Calculated properties

Within r²SCAN, a neutral vacancy on the Ti sublattice in Ba2TiMoO6 (space group Fm-3m) (simulation box of 40 atoms) (remark: doubtful) is found to have a DOS near E_F (about ±0.4 eV) of 0.188 states/eV per atom.
Within HSE, the (11-20) surface of ZnSiO3 (space group R3m) (7.8 Å film) is found to have a conduction band minimum below the vacuum level of 3.5 eV.
Li5NBr2 (space group Immm) was studied in HSE, where its calculated largest energy gap near the Fermi level equals 3.335 eV and its calculated occupied-unoccupied gap equals 3.335 eV.
Within SevenNet-0 (machine-learned potential), LaYMg4Cd2 (space group P4/mmm) is found to have a K_0 of 47 GPa.
Within HSE, MgRh2Si (space group P4/mmm) is found to have a DOS near E_F (about ±0.4 eV) of 0.278 states/eV per atom.
Within r²SCAN, a Pd atom occupying a Cu lattice site in SrAgCu (space group I-4m2) (1-in-10 replacement) is found to have a ΔE_sub of -0.9 eV.
A Ni atom occupying a Pd lattice site (site 2 of 2) in MnFe2Co4Pd2 (space group P3m1) (25% Ni-doped) was studied in HSE, where its DOS near E_F (about ±0.4 eV) equals 0.353 states/eV per atom, its spin polarization P close to the Fermi level equals -36.72 %, its net μ_spin per cell equals 38.98 Bohr magnetons and its maximum site-projected spin moment equals 3.969 Bohr magnetons.
Within r²SCAN, a (101) film of Mg4GaSn (about 11 Å thick ({111} on the underlying cubic axes), with Cd for the outermost Mg) (remark: doubtful) is found to have a DOS near E_F (about ±0.2 eV) of 0.412 states/eV per atom.
An Au atom occupying a Pd lattice site in Pt9Pd2Sb (space group P4/mmm) (1-in-8 replacement) was studied in r2SCAN+rVV10+SOC, where its DOS near E_F (about ±0.4 eV) equals 1.041 states/eV per atom.
Within PET-OMAD-S (machine-learned potential), a neutral Si vacancy in Cu2HgSiSe2Te2 (space group Fmm2) (32-atom cell, from the pure elements) is found to have a formation energy of 1.7 eV.
Within HSE, Sc2InS (11-20) (space group R-3m) (slab thickness = 7.1 Å) is found to have an electron work function of 3.1 eV.
Within GGA-PBEsol, orthorhombic indium(II) sulfide (remark: doubtful: the k-points may have missed a band edge, or a crossing of bands) is found to have a calculated largest energy gap near the Fermi level of 1.065 eV and a calculated occupied-unoccupied gap of 1.065 eV. In experiments on InS (Pnnm), the band gap is 1.9 eV (single crystal, 300 K, optical measurements).